Calculations on the (110) surface of TiVWMn (space group F-43m) (10.6 Å film) with HSE06 yield a computed band gap of 0.00 eV.
Calculations on the (11-20) surface of V4AuC2S (space group P-6m2) (4.5 Å film) with PBEsol+DMFT yield a computed band gap of 0.00 eV.
With HSE06, we obtain for ScTiIrNi(110) surface (space group F-43m, No. 216) (4.4 Å thin film) a computed band gap of 0.00 eV.
Calculations on β2-Na2ThF6(10-10) surface (20.7 Å thin film) with HISS yield a computed band gap of 9.58 eV.
With HSE06, we obtain for the (110) surface of Mg3ZrAu2 (space group Pmc21) (4.0 Å film) a computed band gap of 0.00 eV.
With HSE06, we obtain for YCu4Zn2(100) surface (space group I4/mmm, No. 139) (9.5 Å thin film) a computed band gap of 0.00 eV.
Calculations on In2AlN2As(100) surface (space group Imm2, No. 44) (3.7 Å thin film) with HSE06 yield a computed band gap of 2.73 eV.
With BLYP, we obtain for Zn4C4PN7 (space group P1, No. 1) a computed band gap of 2.73 eV.
Calculations on Sc3InCr2O12 (space group Amm2, No. 38) with GW (G0W0 from r²SCAN) yield a computed band gap of 3.77 eV.
With HSE06, we obtain for NiAg2Al5 (space group R3m, No. 160) a computed band gap of 0.00 eV.
With r²SCAN+rVV10, we obtain for WCo2Al(110) surface (space group P4/mmm, No. 123) (3.8 Å thin film) a computed band gap of 0.00 eV.
With HISS, we obtain for the (010) surface of ScBi2AlO6 (space group P21/c) (11.2 Å film) a computed band gap of 3.70 eV.
With HSEsol, we obtain for the (010) surface of BaIn2Ga (space group Amm2) (10.1 Å film) a computed band gap of 0.00 eV.
Calculations on TaCu5(110) surface (space group P4/mmm, No. 123) (3.8 Å thin film) with LDA yield a computed band gap of 0.00 eV.
Calculations on the (11-20) surface of BaRhZn2 (space group R3m) (4.4 Å film) with HSE06 yield a computed band gap of 0.00 eV.
Calculations on Mg2AlGa3O8 (space group Cm, No. 8) with evGW0@r²SCAN yield a computed band gap of 5.70 eV.
Calculations on Cs2Tl2Te2Se (space group P-1) with HSE06 yield a computed band gap of 0.00 eV.
Calculations on V2Ru (space group Cmcm) with PBEsol yield a computed band gap of 0.00 eV.
With HSE06, we obtain for a (010) film of chromic oxide (~8 Å thick) (remark: not the ground state) a computed band gap of 2.67 eV.
With HSE06, we obtain for Sr2RuGa3(10-10) surface (space group P6_3/mmc, No. 194) (14.9 Å thin film) a computed band gap of 0.00 eV.
Calculations on Sc2SnGeSb2Te8 (space group Pm) with HSE06 yield a computed band gap of 0.68 eV.
Calculations on TiIrP(10-10) surface (space group P-62m, No. 189) (21.5 Å thin film) with PBEsol yield a computed band gap of 0.00 eV.
With HSE06, we obtain for a (100) film of Mg4PdAl (about 10 Å thick, with In for the outermost Mg) a computed band gap of 0.00 eV.
With HSE12, we obtain for the (10-10) surface of ZrPtSi (space group P-62m) (20.8 Å film) a computed band gap of 0.00 eV.
With r²SCAN, we obtain for IrCu2(0001) surface (space group P-3m1, No. 164) (18.8 Å thin film) a computed band gap of 0.00 eV.
With r²SCAN, we obtain for Cu2ZnGeSe3Te (space group Amm2, No. 38) a computed band gap of 0.00 eV.
With HSE06, we obtain for Hf2Au2In(101) surface (space group P4_2/mnm, No. 136) (10.2 Å thin film) a computed band gap of 0.00 eV.
With TASK, we obtain for BaCu2In(10-10) surface (space group P6_3/mmc, No. 194) (11.7 Å thin film) a computed band gap of 0.00 eV.
With HSE06, we obtain for the (10-10) surface of Ba6NiCu (space group P-31c) (13.2 Å film) a computed band gap of 0.00 eV.
Calculations on NbNi2 (space group Cmcm, No. 63) with HSE06 yield a computed band gap of 0.00 eV.
With HSE06, we obtain for the (010) surface of Sc5As4Se (space group Immm) (8.1 Å film) a computed band gap of 0.00 eV.
Experiment gives Y2Ir2O7 (Fd-3m) a band gap of 0.4 eV (optical conductivity at low temperature). With r²SCAN-L, we obtain for pyrochlore yttrium iridate a computed band gap of 0.00 eV.